First-principles data

PBEsol gives CaCdZn2S4 (Amm2) (remark: without LO-TO splitting) a top optical phonon of 322 cm-1.

PBEsol gives Ca2NI (P63/mmc) (at 0.5 GPa) a lowest optical phonon at the zone centre (negative if imaginary) of 53.29 cm⁻¹, a mean electronic relative permittivity of 5.869, a long-wavelength refractive index (mean over directions) of 2.423 and a birefringence (extraordinary less ordinary index) of 0.015.

PBEsol+DMFT gives hcp Rh (P63/mmc) a largest lasting moment of a d shell in the paramagnet of 0.170 μB, a largest instantaneous moment of a d shell of 1.333 μB and a mass enhancement of the quasiparticles of 1.252.

MS-PBEl predicts that L12 CrNi3 (ε_[001] = -2%, uniaxial) has a density of states within about 0.2 eV of the Fermi level of 0.926 states/eV per atom, a mean Fermi velocity of 2.159 10⁵ m/s, a spin polarisation near the Fermi level of 76.34 %, a largest spin moment on one atom of 2.584 μB, an energy relative to the unstrained cell of 2.703 meV/atom and a uniaxial stress, positive in tension of -3.748 GPa.

r²SCAN predicts that Ir2Ag (I4/mmm) has a resistivity times mean free path, ρλ (in the basal plane) of 8.755 10⁻¹⁶ Ω m² and a resistivity times mean free path, ρλ (along c) of 14.26 10⁻¹⁶ Ω m².

r²SCAN+D4 predicts that Sr2Bi2O7 (Imma) (remark: without LO-TO splitting) has a top optical phonon of 688 cm-1.

MS0 gives Sr2PdCu (R3m) an energy of formation of -0.34 eV/atom.

PBEsol gives YMg5Pd3Zn3 (Imm2) a volume of 17.2 Å³/atom.

PBEsol+D3(BJ) predicts that Cd2ZnO3 (Cc) (remark: doubtful: it includes the strain energy of another functional's geometry) has an energy of formation of -1.13 eV/atom.

MACE-MPA-0 (machine-learned potential) predicts that CoPtCu (Imm2) (remark: without LO-TO splitting) has a top optical phonon of 197 cm-1.

r²SCAN gives BaAuCd3 (I4mm) a calculated band gap of 0.00 eV.

SevenNet-l3i5 (machine-learned potential) gives K3Na2AgTe3 (Amm2) a highest zone-centre vibration of the computed cell of 149.2 cm⁻¹.

HSE06 predicts that SnGeSi4 (I-4m2) (-1.5% biaxial strain in the (001) plane) has a calculated smallest direct gap of 0.911 eV.

Experiment gives SnO (P4/nmm) a volume of 17.46 Å³/atom (diffraction). rVV10 gives tin(II) oxide (SnO) (Pca21) a volume of 20.2 Å³/atom.

PET-OMat-S+D3(BJ) (machine-learned potential) predicts that RbKCu2Se2 (P-3m1) has a volume of 24.2 Å³/atom.

r²SCAN predicts that NbRh2 (Cmcm) has a volume of 15.0 Å³/atom.